Calculated properties

Q: What does PBE give for a (111) slab of silver (Ag) (thickness t = 12.0 Å)?
A: The work function Φ is 4.49 eV.
Measurements on it find a work function of 4.72 eV (fcc, (111) face, photoelectric measurement).

Task: estimate the PBEsol result for a (001) slab of Fe3Ni2 (~13 Å thick ({100} of the parent tetragonal lattice), outermost Ni replaced by Pd).
Answer: work function Φ 4.73 eV

Q: What does PBE give for a rutile iridium oxide(110) slab (thickness t = 9.6 Å)?
A: The work function Φ is 5.97 eV.

Task: estimate the r2SCAN result for a Pt2SnSi(100) slab in Pmn21 (thickness t = 3.6 Å).
Answer: work function Φ 4.40 eV

Q: What does PBEsol give for a Zr2Co2PSb(11-20) slab in R3m (thickness t = 8.3 Å)?
A: The work function Φ is 3.86 eV.

Task: estimate the PBE+D3(BJ) result for a 2D form of HfSeTe in P3m1 (2L) (remark: doubtful).
Answer: work function Φ 4.74 eV

Q: What does LDA give for Te-site As (As_Te) in a sheet of Sc4SSe3Te2 (sublattice concentration 1/4) (remark: doubtful)?
A: The work function Φ is 5.90 eV.

Task: estimate the r2SCAN result for the (11-20) surface of HfNb2VC4 in R3m (4.7 Å film).
Answer: work function Φ 3.86 eV

Task: estimate the PBEsol result for the (110) surface of Ni2ZnCu in Fm-3m (4.0 Å film).
Answer: work function Φ 4.83 eV

Task: estimate the PBEsol result for a LaTiGe2(001) slab in Cmcm (thickness t = 8.3 Å).
Answer: work function Φ 3.45 eV

Q: What does PBEsol give for Ti-site Bi (Bi_Ti) in a sheet of Ti3SnS8 (sublattice concentration 1/9)?
A: The work function Φ is 6.32 eV.

Q: What does PBEsol give for Sn-site Sb (Sb_Sn) (site 2 of 2) in a sheet of Sn3SiS8 (sublattice concentration 1/6)?
A: The work function Φ is 5.73 eV.